Calculated properties

Al2 B1 P3 (Immm, No. 71) by HSE03 => N(E) within ~0.2 eV of E$_F$ 0.301 states/eV per atom
Ge4 P4 Ru1 (P1, No. 1), ε$_{biax}$ = +1.5% in the (001) plane by DFT-r2SCAN (remark: without LO-TO splitting) => highest-frequency Γ mode without LO–TO splitting 409 cm^-1
GaPSe4 (P-42c) by rVV10 => hole conductivity effective mass (directional harmonic mean) 0.915 mₑ, isotropic shear modulus μ (Hill approximation) 8.18 GPa, polycrystalline Young's modulus (Hill) 21.48 GPa, second-order elastic constant C$_{11}$ 52.83 GPa, second-order elastic constant C$_{12}$ 2.81 GPa
V2AlC (R3m) by DFT-PBEsol => N(E) within ~0.2 eV of E$_F$ 0.528 states/eV per atom, ⟨v$_F$⟩ 3.228 10⁵ m/s, isotropic shear modulus μ (Hill approximation) 138.1 GPa, polycrystalline Young's modulus (Hill) 330.3 GPa, unscreened plasma energy averaged over polarisation directions 4.050 eV, ħω_p,ab 4.712 eV [expt.: V2AlC (P63/mmc): shear modulus = 116 GPa, Young's modulus = 277 GPa (polycrystal, sound velocity)]
Cd2 Se1 Te2 Zn1 (C222, No. 21) by optB88-vdW => cell volume per atom 28.3 Å³ per atom
ScZn2SbO6 (R3), +3.6% uniaxial strain along [0001] by DFT-PBEsol (remark: without LO-TO splitting) => highest-frequency Γ mode without LO–TO splitting 682 cm^-1
NaCl-type MgSe, -1.5% [111] uniaxial strain by DFT-r2SCAN => ΔE vs. the undeformed cell 1.690 meV per atom, σ$_{uniaxial}$ (tensile > 0) -1.759 GPa
dehydroxylated pyrophyllite (Al$_2$Si$_4$O$_{11}$) (P-1, No. 2) by evGW0@r²SCAN => calculated energy band gap 7.83 eV
Al1 S1 Si1 (R-3m, No. 166), pressure: 1 GPa by r²SCAN+D3(BJ) => volumetric change -2.262 %
Au1 Br1 Cl1 I1 Na4 (P2/m, No. 10), +0.8% [001] uniaxial strain by DFT-PBEsol (remark: without LO-TO splitting) => highest-frequency Γ mode without LO–TO splitting 195 cm^-1
Ag1 Ga1 O8 Se2 (C2/m, No. 12) by DFT-HSE06 => calculated smallest valence-to-conduction band gap at the same k-point 3.399 eV
Al1 Br5 H2 (P1, No. 1) by rev-vdW-DF2 => effective mass of electrons 0.40 mₑ
Ni1 Sc1 (Pm-3m, No. 221) by DFT-r2SCAN => cell volume per atom 15.6 Å³ per atom [expt.: volume = 15.94 Å³/atom (diffraction)]
Cu4 Sc1 Ti1 Zr6 (I4mm, No. 107) by SevenNet-l3i5 (machine-learned potential) => lowest ω$_{opt}$(Γ) (< 0 if imaginary) 55.01 cm^-1
Au1 In2 Pt5 (I4/mmm, No. 139) by DFT-PBEsol => isotropic shear modulus μ (Hill approximation) 69.42 GPa, polycrystalline Young's modulus (Hill) 188.0 GPa, second-order elastic constant C$_{11}$ 323.0 GPa, second-order elastic constant C$_{12}$ 137.6 GPa, second-order elastic constant C$_{13}$ 183.3 GPa, second-order elastic constant C$_{33}$ 279.0 GPa
GdVO4 (P4/nbm) by MGGAC => magnetic moment per atom 1.17 μB per atom
In2AlPSb2 (I-4m2) by PBEsol+D3 => hole conductivity effective mass (directional harmonic mean) 0.083 mₑ
Au1 Sb1 Sr2 (Fm-3m, No. 225) by DFT (LDA) => heat of formation -0.96 eV per atom
beta-ZrSi (Cmcm) by DFT-PBEsol => cell volume per atom 17.3 Å³ per atom [expt.: volume = 17.49 Å³/atom (diffraction)]
La4Ag3Zn (P4/mmm) by DFT-PBEsol (remark: without LO-TO splitting) => highest-frequency Γ mode without LO–TO splitting 118 cm^-1
P1 Pt3 Y1 (I4mm, No. 107) by DFT-r2SCAN => N(E) within ~0.2 eV of E$_F$ 0.358 states/eV per atom, unscreened plasma energy averaged over polarisation directions 3.954 eV, ħω_p,ab 3.965 eV, Drude ħω_p (c-axis component) 3.934 eV, direction-averaged ρλ 17.63 10⁻¹⁶ Ω m², resistivity–mean free path product in the basal plane 16.43 10⁻¹⁶ Ω m²
ordered In$_{0.25}$Ga$_{0.75}$P$_{0.5}$Sb$_{0.5}$ (R3m, No. 160), in the InGa$_3$As$_2$Sb$_2$ lattice by PET-OMat-S (machine-learned potential) (remark: without LO-TO splitting) => highest-frequency Γ mode without LO–TO splitting 317 cm^-1
Cd3 Co2 Fe1 Rh3 Sc3 (Imm2, No. 44) by optB86b-vdW => magnetic moment per atom 0.22 μB per atom
Cu2 Ta1 (P6/mmm, No. 191) by DFT (LDA) (remark: without LO-TO splitting) => highest-frequency Γ mode without LO–TO splitting 265 cm^-1